| compound | symmetry | case | theory | result | measured |
|---|---|---|---|---|---|
| RuTi$_{3}$ | Immm, No. 71 | (010) surface plane, t$_{film}$ = 8.9 Å | GGA-PBEsol | calculated band-gap energy 0.00 eV | - |
| Br$_{3}$InMn | Pnma, No. 62 | - | r2SCAN meta-GGA | unit-cell parameter a 9.623 Å; b-axis lattice constant 3.974 Å; unit-cell parameter c 15.39 Å | a = 9.431, b = 3.99, c = 15.353 Å (on the paper's own axes) |